First-principles data

Crystal, Space group, System, Functional, Remark, Result, measured
NaLiTa₂O₆, "R3, #146", uniaxial [0001] strain of +1.5%, HSE06@PBE, -, calculated E_gap 5.2 eV, -
WMoS2Te2, -, sheet, WC, -, calculated Eg (direct) 1.277 eV, -
cubic ScPb₂TaO₆, -, -, PBEsol, -, calculated Eg (direct) 2.501 eV, -
ordered Zr₀.₅Ti₀.₅O₂, "Cmmm, #65", -1.6% biaxial strain parallel to (100), rigid-ion Morse (force field), -, mean atomic volume 11 Å³/atom, -
ordered Hf₀.₅Zr₀.₅Se₅, -, "2D slab, +0.5% in-plane biaxial strain", LDA, -, mean distance to the closest neighbouring atom 2.535 Å; thickness t measured between outermost atomic centres 5.016 Å; smallest first-neighbour distance of hafnium 2.678 Å; distance from Hf to its farthest first-shell neighbor 2.704 Å, -
cubic CuCr₂O₄, -, -, PBE, -, mean atomic volume 10 Å³/atom, "CuCr2O4 (I41/amd): volume = 10.10 Å³/atom (293 K, diffraction)"
ordered InP₀.₅Sb₀.₅, "P-4m2, #115", -, MACE-MPA-0+D3(BJ) (machine-learned potential), -, mean atomic volume 30 Å³/atom, -
PbMg5S3Se3, Cm, -, MS2, -, calculated E_gap 2.4 eV, -
Zr₂AgIn, "P4mm, #99", with the lattice vectors of Ti₂AgIn, PBE, -, electronic density of states near the Fermi level (within about 0.2 eV) 0.739 states/eV per atom; mean Fermi speed 3.577 10⁵ m/s, -
SrCaHf2O6, I-42m, -, BLYP, -, directional harmonic mean hole mass ⟨1/mh*⟩⁻¹ 0.943 m_0, -
cubic perovskite SrMoO₃, -, -, LDA, -, electronic density of states near the Fermi level (within about 0.2 eV) 0.347 states/eV per atom, -
Cs2Pb2Br3I3, Pmmm, at 1 GPa, r2SCAN, -, directional harmonic mean hole mass ⟨1/mh*⟩⁻¹ 0.135 m_0, -
ordered Hf₀.₅Zr₀.₅S₂, "P3m1, #156", -, PET-OMat-S+D3(BJ) (machine-learned potential), -, bulk modulus 40 GPa, -
YRu₃Si₂, "P6/mmm, #191", +3% biaxial strain parallel to (10-10), PBEsol, doubtful, electronic density of states near the Fermi level (within about 0.2 eV) 0.892 states/eV per atom, -
KBaF₃, "Pm-3m, #221", -, AM05, -, effective mass of electrons 0.48 m_0, -
Ge₄SSe₂Te, "Pm, #6", -, rev-vdW-DF2, -, cell length a 4.450 Å; lattice parameter b 3.920 Å; lattice parameter c 11.07 Å; calculated density 5.231 g/cm3; mean distance to the closest neighbouring atom 2.559 Å; conventional unit cell angle β 90.63 °, -